Compound & Symmetry & System & Theory & Remark & Result & lab value \\
\hline
stannite CuZn2GaSe4 & - & - & derived from a search for surface states (r2SCAN) & may differ on a face or cut of like energy & surface band gap as a percentage of the bulk gap at the semi-local level 100 % & - \\
Fe3CoGa & #166 & (01-18)-oriented surface & r2SCAN & - & specific surface energy 2.36 J/m² & - \\
BaAg & #62 & - & RPBE & +4.02 eV and +4.41 eV on other faces & ΔE_C* − ΔE_CO* from RPBE 4.29 eV & - \\
SrTe2 & I4/mcm & - & r2SCANh & - & theoretical smallest valence-to-conduction band separation at the same k-point 2.18 eV; theoretical band gap with SOC 1.00 eV; density 5.40 g/cc; formation energy with respect to competing phases 15 meV atom⁻¹ & - \\
Hf5ZrC4 & C2/m & - & r2SCAN & - & density 11.40 g/cc; formation energy with respect to competing phases 76 meV atom⁻¹; atomization energy per atom 7.64 eV per atom; N(EF) 0.58 per eV per atom & - \\
SrNi4Bi12 & #204 & - & r2SCAN+rVV10 & - & net magnetization 0.00 μB/atom & - \\
Bi3AsTe6 & #160 & - & vdW-DF-cx & - & net magnetization 0.00 μB/atom & - \\
K2ZrGe2O7 & #15 & - & HSE06 & - & average volume per atom 14.7 Å³ per atom & volume = 14.42 Å³/atom (diffraction) \\
GdMg2Sn & #123 & (0 0 1)-oriented surface & RPBE & - & RPBE adsorption energy of COOH -1.05 eV; RPBE adsorption energy of HCOO -2.85 eV; E_ads(COOH) − E_ads(HCOO) (RPBE) 1.799 eV & - \\
SbAsTeSe2 & #160 & - & r2SCAN+rVV10 & - & G-modulus 23 GPa; Young's modulus 58 GPa & - \\
Mo2Al & #164 & - & r2SCAN & - & density 7.91 g/cc; formation energy with respect to competing phases 91 meV atom⁻¹; atomization energy per atom 5.13 eV per atom; N(EF) 0.47 per eV per atom & - \\
CuSnPTe & R3m & - & r2SCAN+rVV10 & - & average volume per atom 25.4 Å³ per atom & - \\
monoclinic germanium arsenide & - & scheme: MBD-FI, parts: layers & HSE06+MBD-FI (on r2SCAN+D4's structures) & - & exfoliation energy at the HSE06+MBD-FI level 17.6 meV/Å² & - \\
ZrPtAl & #189 & - & r2SCAN+rVV10 & - & formation energy -1.12 eV per atom & - \\
Zr5Sb3N & #193 & - & r2SCAN & - & compression modulus 129 GPa & - \\
Sb2Se2S & #166 & (0001)-oriented surface & the study of adsorption in HSE06+D4 (starting from r2SCAN+rVV10's structures) & - & CO adsorption energy (HSE06+D4) -0.11 eV & - \\